Compound  Space group  Case  observed  Functional  Remark  Highest optical phonon frequency at Γ [cm^-1]
trigonal MoTi5C4Si2  P3m1, trigonal  -  -  SevenNet-l3i5 (machine-learned potential)  without LO-TO splitting  671
rhombohedral K2BaSrI6  R3, rhombohedral  -  -  PET-MAD-S 1.6 (machine-learned potential)  without LO-TO splitting  118
trigonal LiI  P-3m1, trigonal  uniaxial [1-100] strain of -0.5%  LiI (Fm-3m): highest zone-centre phonon 144 cm⁻¹ (film, far-infrared transmission)  vdW-DF2  without LO-TO splitting  279
tetragonal GaAl4As5  I-4, tetragonal  -  -  GFN1-xTB (tight binding)  without LO-TO splitting  341
orthorhombic Mg3V2O8  Cmce, orthorhombic  (100) in-plane biaxial strain of +1.5%, no out-of-plane cell relaxation  -  r2SCAN  without LO-TO splitting  915
tetragonal Rb2BaMgSb2  P-4m2, tetragonal  -  -  r2SCAN  without LO-TO splitting  166
orthorhombic GaAl4PAs4  Imm2, orthorhombic  -  -  PET-MAD-S 1.6 (machine-learned potential)  without LO-TO splitting  424
tetragonal Cd2SnGeP4  I-4, tetragonal  -  -  PBEsol  without LO-TO splitting  361
monoclinic Li2Ba2ZrS5  C2/m, monoclinic  +1% equibiaxial strain in (001)  -  r2SCAN  without LO-TO splitting  447
cubic TiRhCuPb  F-43m, cubic  -  -  PBEsol  without LO-TO splitting  183
cubic LiHfRhPb  F-43m, cubic  -  -  vdW-DF3-opt1  without LO-TO splitting  366
Ba2HFI2  P-4m2  +1.6% uniaxial strain along [110], other dimensions held  -  r2SCAN  without LO-TO splitting  769
rhombohedral CsAlC2S6  R-3, rhombohedral  -  -  PBEsol  without LO-TO splitting  904
Ga3GeCN3  Pm  at 1.5 GPa  -  r2SCAN+D3(BJ)-ATM  without LO-TO splitting  766
hexagonal Si3N  P6_322, hexagonal  -  -  HSE06  without LO-TO splitting  388
ScSi2  Cmcm  -  -  HSE06  without LO-TO splitting  453
orthorhombic Ta2MoB4  Immm, orthorhombic  -  -  PBEsol  without LO-TO splitting  811
antiperovskite Mg3NBi  -  20 GPa  -  r2SCAN  without LO-TO splitting  602
monoclinic Mo3Cu  P2/m, monoclinic  -  -  HSE12s  without LO-TO splitting  244
trigonal BaMgPH  P3m1, trigonal  -  -  PBEsol  without LO-TO splitting  904
monoclinic Ge5S3Te2  C2/m, monoclinic  -  -  PBEsol  without LO-TO splitting  206
BaSe2  I4/mcm  -  -  PBEsol  without LO-TO splitting  257
trigonal BaCaAg2P2  P-3m1, trigonal  -  -  PET-MAD-S 1.6 (machine-learned potential)  without LO-TO splitting  231
4Hb-TaS2  P63/mmc  -1.5% biaxial strain in the (11-20) plane  unstrained TaS2 (2H, P63/mmc): highest zone-centre phonon 400 cm⁻¹ (Raman spectroscopy)  rVV10  without LO-TO splitting  382